| formula | symmetry | system | lab value | theory | result |
|---|---|---|---|---|---|
| 3R-MoSe₂ | R3m, rhombohedral | +0.5% uniaxial strain along [1-100] | MoSe2 (3-layer polytype, R3m): optical gap = 1.4 eV (nanostructure, 2 layers, 4 K, photoluminescence) | HSE06+D3 | calculated band gap E_g 1.45 eV |
| ordered Mg₀.₂₅Zn₀.₇₅O | P3m1, trigonal | - | - | CHGNet 0.3.0 (machine-learned potential) | cell volume per atom 12.4 A^3/atom |